DFT results

compound & symmetry & case & method & remark & result & expt. \\
\hline
Mo$_3$VS$_2$Se$_6$ & Pm, monoclinic & (001)-plane biaxial strain: -2.4% & r2SCAN+D3(BJ) & - & density of states within about 0.4 eV of the Fermi level 0.269 states/eV per atom; energy relative to the unstrained cell 16.55 meV/atom; mean in-plane stress, positive in tension -5.941 GPa & - \\
Mo$_5$CrN$_6$ & C2/m, monoclinic & - & DFT (PBEsol) & - & lowest optical phonon at the zone centre (negative if imaginary) -209.2 cm⁻¹ & - \\
Zr$_{12}$In$_2$SnBi & Fm$\bar{3}$, cubic & - & PET-MAD-S 1.6 (machine-learned potential) & - & bulk modulus 94 GPa & - \\
Pd$_4$In & Imma, orthorhombic & - & r2SCAN+rVV10 & - & formation energy -0.35 eV/atom & - \\
Co3Cu5 & P4mm & - & SevenNet-l3i5 (machine-learned potential) & - & volume 11.5 Å³/atom & - \\
TiPt$_2$Si$_6$ & P$\bar{3}$m1, trigonal & - & DFT-LDA & doubtful: it includes the strain energy of another functional's geometry & formation energy -0.40 eV/atom & - \\
B2 CsBr & - & (110)-plane biaxial strain: -0.8% & TPSS & doubtful & hole mass (harmonic mean over directions) 1.338 m_e & - \\
Al$_4$PAs$_3$ & Amm2, orthorhombic & - & DFT (PBEsol) & - & calculated smallest direct gap 1.290 eV & - \\
Mg2RuH6 & Fm-3m & at 3 GPa & DD-RSH-CAM & doubtful: the k-points may have missed a band edge, or a crossing of bands & calculated band gap 5.34 eV & - \\
NbC & P$\bar{6}$m2, hexagonal & under uniaxial strain of -0.8% in the [0001] direction & DFT (r2SCAN) & - & volume 11.5 Å³/atom & unstrained NbC (Fm-3m): volume 11.16 Å³/atom (diffraction) \\
C$_2$H$_4$N$_2$Se$_2$ & P2$_1$/c, monoclinic & P = 1 GPa & rVV10 & - & volume 12.6 Å³/atom & - \\
Ag12NiIn3 & P4/mmm & - & SOGGA & - & formation energy -0.01 eV/atom & - \\
Zn$_3$GeS$_2$Se$_2$ & Cmmm, orthorhombic & - & hybrid DFT (HSE06) & - & calculated band gap 0.00 eV & - \\
C$_6$H$_{10}$Cl$_4$N$_4$Sn & P$\bar{1}$, triclinic & P = 2 GPa & HSE06+D3 & - & longest distance from H to its first shell of neighbours 1.078 Å; change in volume -13.34 % & - \\
Y4AsSb2Se & P2/m & - & DFT (r2SCAN) & - & mean distance from the Sb site to its 6 nearest neighbours 3.051 Å & - \\
Cd$_3$Be$_3$Se$_2$Te$_4$ & Cm, monoclinic & - & optPBE-vdW & doubtful: it includes the strain energy of another functional's geometry & formation energy -0.45 eV/atom & - \\
BaLuCuTe$_3$ & Cmcm, orthorhombic & - & WC & - & mean electron effective mass 0.46 m_e & - \\
HfZrCo$_2$Zn$_2$ & Amm2, orthorhombic & strained +3% in shear between [010] and [100] & DFT (r2SCAN) & - & density of states within about 0.2 eV of the Fermi level 0.520 states/eV per atom; energy relative to the unstrained cell 4.666 meV/atom; shear stress 3.357 GPa & - \\
Zr$_6$Co$_4$AgAu & I4/mmm, tetragonal & - & DFT (r2SCAN) & - & volume 17.2 Å³/atom & - \\
LaCuF6 & R-3 & - & DFT (PBEsol) & doubtful & hole mass (harmonic mean over directions) 2.459 m_e & - \\
ZrScB$_4$ & P6/mmm, hexagonal & - & DFT (PBEsol) & - & density of states within about 0.2 eV of the Fermi level 0.240 states/eV per atom & - \\
Co$_2$Ni$_3$Si$_{10}$ & Immm, orthorhombic & (001)-plane biaxial strain: +1.2% & DFT (PBEsol) & - & volume 12.9 Å³/atom & - \\
BaNiSn$_2$ & Cmcm, orthorhombic & - & DFT (PBEsol) & - & density of states within about 0.2 eV of the Fermi level 0.600 states/eV per atom; shear modulus (Hill average) 32.09 GPa; Young's modulus (Hill average) 82.04 GPa; Poisson's ratio (Hill average) 0.278; longitudinal speed of sound in a polycrystal 3.832 km/s; transverse speed of sound in a polycrystal 2.124 km/s & - \\
Fr$_8$ZrTiTe$_8$ & Amm2, orthorhombic & - & PET-MAD-S 1.6 (machine-learned potential) & - & bulk modulus 9 GPa & - \\